According to DFT (PBE), Ti substituting for V in ZnV2O6 (C2) (1 in 8) has an a of 10.34 Å, a unit-cell parameter b of 3.671 Å, a c-axis lattice parameter of 6.939 Å, an average distance from the impurity site to the 2 nearest atoms of 1.782 Å and a relative change in mean atomic volume of 2.317 %.
According to DFT-LDA, substitutional niobium on the titanium site in trigonal TiMoS3Se (P3m1, #156) (substitution level 1/4) (remark: doubtful) has a density of states N(E) averaged over approximately E_F ± 0.4 eV of 0.325 states/eV per atom.
According to revTPSS, Ti substituting for Hf in HfRh3 (Pm-3m) (1 in 8) (remark: doubtful: it includes the strain energy of another functional's geometry) has a ΔE_sub of 0.57 eV.
According to DFT (PBEsol), rhombohedral FeNiHfTiO6 (R3, #146) (remark: doubtful) has a density of states N(E) averaged over approximately E_F ± 0.4 eV of 0.392 states/eV per atom and an electron spin polarization in an energy window around E_F of -99.93 %.
At the r2SCAN meta-GGA level, the (1 1 0) facet of orthorhombic Co2PdNi intermetallic (Pmmm, #47) (8.3 Å thick) shows a workfunction of 4.91 eV.
According to PET-MAD-S 1.6 (machine-learned potential), an atomically thin sheet of InAlSe2 (indium aluminum selenide) has an enthalpy of formation of -0.73 eV/atom.
At the HSE06 hybrid DFT level, Se substituting for P in Mg3P2 (Pn-3m) (6.25% Se) shows a calculated maximum gap around the Fermi energy of 1.569 eV and a calculated E_gap (HOMO-LUMO) of 0.000 eV. As measured, undoped Mg3P2 (Ia-3) has a band gap of 1.6 eV (approximate value).
At the DFT (PBEsol) level, monoclinic Pb3As2O8 (C2, #5) shows an a of 9.389 Å, a unit-cell parameter b of 6.268 Å, a c-axis lattice parameter of 7.468 Å, a theoretical density of 7.565 g/cm^3, a mean nearest-neighbor separation of 1.878 Å and a lattice angle β of the conventional cell of 116.1 deg. When Pb3As2O8 (phase not stated) is measured, the density is 7.8 g/cm³ (given as specific gravity).
According to WC, orthorhombic MgSn2ZnO4 (magnesium tin zinc oxide) (Cmmm, #65) has a calculated E_gap of 0.00 eV.
According to r2SCAN meta-GGA, monoclinic In6AsSb5 (Cm, #8) has an average distance between In and its 4 nearest neighbours of 2.809 Å.
According to DFT (PBEsol), the (100) surface of NiCu2 (Immm) (5.0 Å film) has a workfunction of 4.62 eV.
At the DFT (PBEsol) level, neutral interstitial oxygen in trigonal MgZn2Te3 (magnesium zinc telluride) (P3m1, #156) (24-atom host supercell) shows a calculated maximum gap around the Fermi energy of 1.217 eV and a calculated E_gap (HOMO-LUMO) of 1.217 eV.
At the DFT (PBEsol) level, ScGa3O6 (R3) shows a cell volume per atom of 10.2 Å³ per atom.
At the DFT (PBEsol) level, the (11-20) facet of rhombohedral GaAlN2 (gallium aluminum nitride) (R3m, #160) (9.4 Å thick) shows an EA of 3.70 eV.
At the DFT (PBEsol) level, trigonal Cs2TiF6 (cesium titanium fluoride) (P-3m1, #164) shows a highest Gamma-point phonon wavenumber of the calculated cell of 577.0 cm^-1.
At the PET-MAD-S 1.6+D3(BJ) (machine-learned potential) level, tetragonal Al3As2Sb (I-4m2, #119) shows a cell volume per atom of 24.6 Å³ per atom.
At the DFT (PBEsol) level, a neutral vacancy on the zirconium sublattice in a sheet of ZrS2 (zirconium sulfide) (S-rich, in-plane ε_xx = ε_yy = -0.75%, 36 atoms per cell) shows a ΔE_f of 4.78 eV.
According to DFT (PBE), substitutional platinum on the copper site in rhombohedral Na3CuO2 (sodium copper oxide) (R-3c, #167) (substitution level 1/4) has a calculated maximum gap around the Fermi energy of 1.234 eV and a calculated E_gap (HOMO-LUMO) of 0.000 eV.
At the DFT-LDA level, the (0 0 1) facet of rock-salt CdS (Fm-3m, #225) (16.2 Å thick) (remark: doubtful) shows a workfunction of 5.27 eV. Experimentally, CdS (P63mc) has a work function of 5.01 eV.
At the r2SCAN meta-GGA level, rhombohedral BaAlBTiO6 (R3, #146) (remark: doubtful: it includes the strain energy of another functional's geometry) shows an enthalpy of formation of -3.11 eV/atom.
At the DFT (PBEsol) level, pyrite-type ZnSe2 (Pa-3, #205) shows an a of 6.234 Å. Experiment gives ZnSe2 (Pa-3) a = 6.293 Å.
At the DFT (PBE) level, 4H-SiC (P63mc) shows a calculated E_gap of 2.23 eV. Experiment gives SiC (P63mc) a band gap of 3.3 eV (4H, approximate).
According to PBE0@PBE, an atomically thin sheet of B2CS has a calculated E_gap of 3.08 eV.
At the DFT (PBE) level, tetragonal YPd2Sb2 (yttrium palladium antimonide) (P4/nmm, #129) shows an enthalpy of formation of -0.72 eV/atom.
According to r2SCAN meta-GGA, the (11-20) surface of In3Ga2As3Sb2 (R3m) (8.6 Å film) has an EA of 3.88 eV.
According to DFT (PBE), a (0001) surface slab of Tl (~14 Å thick, outermost Tl replaced by In) has a mean nearest-neighbor separation of 3.426 Å, a thickness d from the bottommost to the topmost atom of 10.88 Å and a nearest-neighbour distance from a substitution site to the rest of the slab of 3.423 Å.
At the DFT-LDA level, the (11-20) surface of InGaAsP (P3m1) (6.2 Å film) shows an ionisation energy of 5.61 eV.
According to optB88-vdW, monoclinic HfZr2TiTe8 (hafnium zirconium titanium telluride) (P2/m, #10) has a cell volume per atom of 30.0 Å³ per atom.
According to PBE+D3(BJ), ZrSn3Se2S6 (C2/m) has a cell volume per atom of 23.1 Å³ per atom.
At the MACE-MPA-0 (machine-learned potential) level, orthorhombic RuNbO4 (ruthenium niobium oxide) (Cmmm, #65) shows a bulk elastic modulus of 203 GPa.
According to r2SCAN meta-GGA, the (0 0 1) facet of tetragonal ZrNi4As2 (zirconium nickel arsenide) (P42/mnm, #136) (7.4 Å thick) has a workfunction of 4.56 eV.
According to DFT-LDA, rhombohedral GeSi7 (R3, #146) has a density of states N(E) averaged over approximately E_F ± 0.4 eV of 0.140 states/eV per atom.